First-principles data

Compound & Space group & System & Functional & Remark & Result & lab value \\
\hline
L12 Pd$_{3}$Fe & - & - & DFT (PBEsol) & doubtful & density of states at the Fermi energy 0.771 states/eV per atom & - \\
ScSbSeTe$_{2}$ & - & 2D sheet & DFT (PBE) & doubtful & VBM depth below vacuum 5.79 eV & - \\
MoWV$_{2}$Te$_{8}$ & P3m1 & (0001) in-plane biaxial strain of +0.5% & rev-vdW-DF2 & - & out-of-plane strain normal to (0001) -0.372 % & - \\
Sr2RuNbO6 & P4/mmm & -2% uniaxial strain along [110] & PW91 & - & DOS within ~0.2 eV of E$_{F}$ 0.235 states/eV per atom; maximum atom-resolved spin moment 0.858 μ_B & - \\
CrF2 & P21/c & +2.25% uniaxial strain along [100] & DFT (PBE) & - & maximum atom-resolved spin moment 4.059 μ_B & unstrained CrF2 (distorted rutile, P21/c): ordered moment = 4 μB (for Cr) \\
Mo$_{2}$CrN$_{3}$ & P$\bar{3}$m1 & - & MACE-MPA-0 (machine-learned potential) & - & polycrystalline shear modulus in the Voigt-Reuss-Hill approximation 191.4 GPa; Young's modulus (Voigt–Reuss–Hill average) 497.2 GPa; C$_{11}$ 635.6 GPa; C$_{12}$ 277.0 GPa; C$_{13}$ 282.2 GPa; C$_{33}$ 765.3 GPa & - \\
MnC2O6 & P21/c & - & PBE+D3(BJ) & - & volume per atom 14.0 A^3/atom & MnC2O6 (C2/c): volume = 14.68 Å³/atom (diffraction) \\
GeSn2N4 & P21/m & -1.5% uniaxial strain along [001] & DFT (r2SCAN) & - & distance from nitrogen to the furthest atom in its first coordination sphere 2.054 Å; mean strain normal to the load axis 0.494 % & - \\
Sn$_{3}$CuO$_{4}$ & P4mm & - & r2SCAN+D3(BJ) & - & DOS within ~0.2 eV of E$_{F}$ 0.197 states/eV per atom & - \\
Zn$_{2}$SeS & P$\bar{4}$m2 & - & PET-MAD-S 1.6+D3(BJ) (machine-learned potential) & - & volume per atom 20.8 A^3/atom & - \\
Al$_{3}$GaCuMgO$_{8}$ & R3m & - & DFT (PBEsol) & - & maximum atom-resolved spin moment 0.604 μ_B & - \\
CaAl2ZrO6 & P4/mmm & - & PET-OMat-S+D3(BJ) (machine-learned potential) & - & volume per atom 9.8 A^3/atom & - \\
Al$_{2}$TeSe & R3m & +2.25% shear deformation between [11$\bar{2}$0] and [0001] & hybrid DFT (HSE06) & - & computed direct gap E$_{g}$,dir 2.031 eV & - \\
Ca$_{3}$SrSi$_{8}$ & C222 & uniaxial [010] strain of -3.6%, laterally clamped & DFT (r2SCAN) & - & avg. NN distance r$_{NN}$ 2.525 Å; shortest bond length from Sr to its first coordination sphere 3.083 Å; distance from strontium to the furthest atom in its first coordination sphere 3.268 Å & - \\
Pb$_{2}$SbVO$_{6}$ & Pmm2 & uniaxial [010] strain of +1%, laterally clamped & SevenNet-0 (machine-learned potential) & - & elastic strain energy 0.800 meV/atom; uniaxial stress (tension positive) 1.904 GPa & - \\
B4 zinc oxide & - & - & PBE+D3(BJ) & doubtful & static dielectric constant κ 10.4 & static permittivity = 8.5 (wurtzite, averaged) \\